r²SCAN gives CuCd2GaS4 in Cm a volume of 21.9 Å³/atom. r²SCAN+rVV10 gives AuInTe2 in I-42m a volume of 33.4 Å³/atom. As measured, LiTa3O8 (C2/c) has a volume of 11.41 Å³/atom (diffraction). r²SCAN+rVV10 gives lithiowodginite (LiTa3O8) a volume of 11.3 Å³/atom. HSE gives Cu2BeGeS4 in I-4 a volume of 17.3 Å³/atom. r²SCAN predicts that Sc2MgZn3 in P4/mmm has a volume of 18.1 Å³/atom. r²SCAN+rVV10 gives CuAl5S8 in F-43m a volume of 17.4 Å³/atom. r²SCAN predicts that RbLiTiF6 in P2_1/c has a volume of 14.1 Å³/atom. r²SCAN gives Y2SiSe in I4_1/amd a volume of 24.7 Å³/atom.